DFT results

- Hf$_2$NbMo$_3$ (R$\bar{3}$m), under biaxial strain of +2% in the (0001) plane: r²SCAN atomic volume 18.8 Å3/atom
- Hf$_2$ZrTaW$_4$Si$_4$ (Amm2): optB88-vdW atomic volume 16.3 Å3/atom
- CoAgCu$_2$Al$_6$ (P3m1): LDA atomic volume 14.4 Å3/atom
- BeCu2GeS4 (Aem2): r²SCAN atomic volume 17.2 Å3/atom
- TaZnIn$_2$ (P4/mmm): MACE-MPA-0 (machine-learned potential) atomic volume 18.9 Å3/atom
- CaCd2P2 (P-3m1), +1% biaxial strain in the (0001) plane: PET-MAD-S 1.6 (machine-learned potential) atomic volume 22.7 Å3/atom; vs experimental value: unstrained CaCd2P2 (P-3m1): volume = 22.28 Å³/atom (diffraction)
- In8N3As4P (P3m1): PBEsol atomic volume 22.7 Å3/atom
- BiNiO$_3$ (Pm$\bar{3}$m): OFR2 atomic volume 10.7 Å3/atom
- MnCu$_4$Sn (R3m): r²SCAN atomic volume 13.8 Å3/atom
- PtS$_2$ (Pnnm): mBEEF atomic volume 17.7 Å3/atom; vs experimental value: PtS2 (P-3m1): volume = 18.26 Å³/atom (diffraction)
- InGa$_3$P$_4$ (P3m1): rev-vdW-DF2 atomic volume 21.9 Å3/atom
- BaRhO$_6$I (P312), P = 5 GPa: PBEsol (remark: doubtful: two programs disagree under PBEsol) atomic volume 14.8 Å3/atom
- WSTe (F$\bar{4}$3m): AM05 atomic volume 21.8 Å3/atom
- alpha′-CoFe: LDA atomic volume 10.6 Å3/atom; vs experimental value: volume = 11.66 Å³/atom (diffraction)
- Fe$_3$In$_4$ (C2/m): PBEsol atomic volume 18.2 Å3/atom
- tetragonal BaCoS2 (P4/nmm): r²SCAN atomic volume 22.5 Å3/atom; vs experimental value: volume = 23.32 Å³/atom (diffraction)
- Hf4CuAu3Ge8 (I-42m): r²SCAN atomic volume 17.4 Å3/atom
- NbW$_5$Mo (Fmm2), under biaxial strain of +1% in the (010) plane: PET-OMat-S (machine-learned potential) atomic volume 16.6 Å3/atom
- LiH$_3$N$_3$C$_3$Se$_3$Cl (R3m), P = 2 GPa: PET-OMat-S+D3(BJ) (machine-learned potential) atomic volume 16.0 Å3/atom
- hexagonal CrSi$_2$, -2% strain applied along the [11$\bar{2}$0] axis: HSE06 atomic volume 11.3 Å3/atom; vs experimental value: unstrained CrSi2 (P6422): volume = 12.02 Å³/atom (diffraction)
- In$_4$GaAlN$_6$ (P3): r²SCAN atomic volume 13.9 Å3/atom
- CoNiV$_2$Sb$_4$ (P$\bar{3}$m1), under biaxial strain of +0.75% in the (0001) plane: r²SCAN atomic volume 18.3 Å3/atom
- C7H10NO5P (P-1): r²SCAN+D3(BJ) atomic volume 8.9 Å3/atom; vs experimental value: volume = 9.23 Å³/atom (100 K, diffraction)
- CeLaCd3Pb3 (P-4m2): PBEsol atomic volume 26.0 Å3/atom
- SiO$_2$ (P2$_1$2$_1$2$_1$), under biaxial strain of +1% in the (001) plane: Tersoff (force field) atomic volume 15.5 Å3/atom; vs experimental value: unstrained SiO2 (P212121): volume = 15.57 Å³/atom (diffraction)
- CaHOBr (P6$_3$mc): r²SCAN atomic volume 17.4 Å3/atom
- Ag$_8$Ni (I4/mmm), under biaxial strain of +1.5% in the (001) plane: EAM (force field) atomic volume 16.7 Å3/atom
- Cu4Zn2SiGeS8 (C2), +1% uniaxial strain along [010]: PBEsol atomic volume 17.9 Å3/atom
- NbRu$_5$PtAl$_5$ (I$\bar{4}$m2): HSEsol+SOC atomic volume 13.4 Å3/atom
- TiCoFe4 (F-43m): PBEsol atomic volume 11.5 Å3/atom
- NbWRuCu5 (Pmm2): r²SCAN atomic volume 13.3 Å3/atom
- Zn$_4$Hg$_3$Se$_3$Te$_4$ (R3m), under biaxial strain of +1% in the (0001) plane: Stillinger-Weber (force field) atomic volume 28.0 Å3/atom